Computed values

## zinc-blende boron monophosphide
DFT (r2SCAN) results
calculated least direct gap: 3.60 eV
measured: BP (F-43m): smallest direct gap = 4.25 eV (film, photo- and electroreflectance)

## indium gallium nitride (InGa3N4) (Cm)
hybrid DFT (HSE06) results
calculated least direct gap: 2.22 eV
measured: In0.25Ga0.75N (alloy, wurtzite, P63mc): band gap = 2.71 eV (film, spectroscopic ellipsometry)

## calcium gallium telluride (CaGa2Te4) (Cccm)
hybrid DFT (HSE06) results
calculated least direct gap: 1.18 eV
calculated band gap with spin-orbit coupling: 0.79 eV

## Cd4MnSeS4 (I-4)
hybrid DFT (HSE06) results
calculated least direct gap: 1.89 eV
calculated band gap with spin-orbit coupling: 1.86 eV